Simulation summary

Q: What does DFT-PBE give for Al₂PSb (R3m) ([11̄00], [112̄0] shear strain component = +1.2%) (remark: doubtful: the gap is so narrow that the bands may be inverted)?
A: The average electron effective mass is 0.15 m_e.

Q: What does DFT (LDA) give for AgGaTe₂ (R3m)?
A: The N(E) within ~0.2 eV of EF is 0.585 states/eV per atom and the Fermi-surface average of vF is 6.275 10⁵ m/s.

Q: What does DFT-r2SCAN give for NaLiMg₂F₆ (Amm2) (at a pressure of 10 GPa)?
A: The average electron effective mass is 0.60 m_e.

Task: estimate the HSEsol result for Ga₃As₂Sb (I4̄m2).
Answer: calculated min. direct gap 0.500 eV

Q: What does DFT-PBE give for hexagonal La₂O₃ (P3̄m1) (-1% uniaxial deformation along [0001]) (remark: without LO-TO splitting)?
A: The maximum zone-center phonon frequency (no LO-TO splitting) is 429 cm⁻¹.
Measurements on unstrained La2O3 (P-3m1) find a highest zone-centre phonon of 408 cm⁻¹ (single crystal, Raman spectroscopy).

Q: What does Stillinger-Weber (force field) give for Zn₂SeTe (P3m1) ((0001) biaxial strain, ε = +3%)?
A: The ΔE vs. the undeformed cell is 18.75 meV/atom and the direction-averaged in-plane stress σip (positive for tension) is 3.598 GPa.

Task: estimate the PBE0 result for InGaAl₂N₄ (P4̄2m) ((001) biaxial strain, ε = +0.5%).
Answer: calculated min. direct gap 3.820 eV

Task: estimate the SevenNet-0 (machine-learned potential) result for Al₂B₃N₃P₂ (Cm) (at a pressure of 15 GPa).
Answer: volume 8.9 Å3/atom

Q: What does DFT-PBEsol give for AgAuSn₆Bi₂ (P2)?
A: The volume is 25.9 Å3/atom.

Task: estimate the DFT-PBEsol result for WMoO₆ (Pmm2) ((010) biaxial strain, ε = -1%).
Answer: ΔE vs. the undeformed cell 3.831 meV/atom and direction-averaged in-plane stress σip (positive for tension) -4.125 GPa

Task: estimate the DFT-PBE result for Pb₂SSe (Pmm2).
Answer: E − E(R3̄m) 10.35 meV/atom

Q: What does DFT-PBEsol give for TaMoRu₂Co₂ (Imm2)?
A: The volume is 13.4 Å3/atom.

Q: What does DFT-PBE give for SrPbTi2O6 (I4mm) (remark: doubtful)?
A: The average electron effective mass is 0.64 m_e.

Task: estimate the DFT-r2SCAN result for Zr₃TiO₈ (Amm2).
Answer: calculated min. direct gap 3.304 eV

Task: estimate the PET-OMAD-S (machine-learned potential) result for Ge₄TeSe₃ (R3m).
Answer: polycrystalline shear modulus in the Voigt-Reuss-Hill approximation 23.29 GPa, VRH Young's modulus 57.98 GPa, C11 84.80 GPa, C12 24.65 GPa, C13 27.81 GPa and C33 37.34 GPa

Task: estimate the DFT (LDA) result for In₃GaSe₄ (P3m1).
Answer: volume 27.2 Å3/atom

Task: estimate the DFT-PBEsol result for cubic SnO₂ (Pa3̄) ((111) biaxial strain, ε = -1%).
Answer: average electron effective mass 0.10 m_e
Experiment gives unstrained SnO2 (P42/mnm) an electron mass of 0.3 m_e (density-of-states).

Task: estimate the DFT (LDA) result for PbMgSSe (Pmm2) (remark: doubtful: it includes the strain energy of another functional's geometry).
Answer: formation energy per atom -0.91 eV atom⁻¹

Q: What does SevenNet-l3i5 (machine-learned potential) give for Mg2HgO3 (Immm) (remark: without LO-TO splitting)?
A: The maximum zone-center phonon frequency (no LO-TO splitting) is 485 cm⁻¹.

Q: What does PET-OMAD-S (machine-learned potential) give for LiPtInGa (F4̄3m)?
A: The volume is 15.8 Å3/atom.

Task: estimate the DFT (LDA) result for LaAlO₃ (Imma) ((001) biaxial strain, ε = -1%).
Answer: calculated min. direct gap 3.555 eV
When unstrained LaAlO3 (perovskite, R-3c) is measured, the band gap is 5.6 eV.

Q: What does DFT-PBE give for BaTiIr₆Si₄ (P6/mmm) (remark: doubtful: it includes the strain energy of another functional's geometry)?
A: The formation energy per atom is -0.46 eV atom⁻¹.

Task: estimate the CHGNet 0.3.0 (machine-learned potential) result for wurtzite InAs (P6₃mc).
Answer: polycrystalline shear modulus in the Voigt-Reuss-Hill approximation 5.10 GPa, VRH Young's modulus 14.54 GPa, C11 39.54 GPa, C12 29.71 GPa, C13 27.35 GPa and C33 46.15 GPa
Experiment gives InAs (F-43m) a shear modulus of 28 GPa and a Young's modulus of 76 GPa (polycrystal).

Task: estimate the optB88-vdW result for Ba3Ru2O7 (I4/mmm).
Answer: total magnetic moment per atom 0.33 μ_B/atom